MACE-MPA-0 (machine-learned potential) gives Au₂Cs₃CuN₆Zr₃ (C222) a formation energy of -0.34 eV/atom.

LAK predicts that O₆SnTi₂ (C2) (remark: doubtful: it includes the strain energy of another functional's geometry) has a formation energy of -2.69 eV/atom.

MACE-MPA-0 (machine-learned potential) gives Si₃Sn (Fmm2) a formation energy of 0.19 eV/atom.

rSCAN gives GeNi₈Si₆Sn (Amm2) (remark: doubtful: it includes the strain energy of another functional's geometry) a formation energy of -0.29 eV/atom.

DFT (LDA) gives PtS₂Se₂Zr (Pm) (remark: doubtful: it includes the strain energy of another functional's geometry) a formation energy of -0.90 eV/atom.

When ScSb (Fm-3m) is measured, the formation enthalpy is -224 kJ/mol (298 K, direct synthesis calorimetry). DFT (PBE) gives rock-salt scandium monoantimonide (Fm-3m) a formation energy of -0.94 eV/atom.

revPBE+D3(BJ) gives SiGe3O8 (C2) (remark: doubtful: it includes the strain energy of another functional's geometry) a formation energy of -1.84 eV/atom.

DFT (PBE) predicts that AsMo₂P (Pmc2₁) has a formation energy of -0.40 eV/atom.